DFT results

Q: What does HSE06 give for MgZn₇O₈ (No. 5)?
A: The calculated width of the largest electronic gap close to EF is 2.709 eV and the calculated energy gap between occupied and unoccupied states is 2.709 eV.

Q: What does r2SCAN give for γ-MoC (P-6m2)?
A: The unit-cell parameter a is 2.911 Å, the length of lattice vector c is 2.817 Å, the D_calc is 8.671 g/cm³, the mean distance to the closest neighbouring atom is 2.193 Å and the average distance from Mo to its 6 nearest neighbors is 2.193 Å.
Experiment gives it a = 2.901, c = 2.786 Å (hexagonal, diffraction database reference) and a density of 8.774 g/cm³ (WC type, 298 K, theoretical, from lattice constants).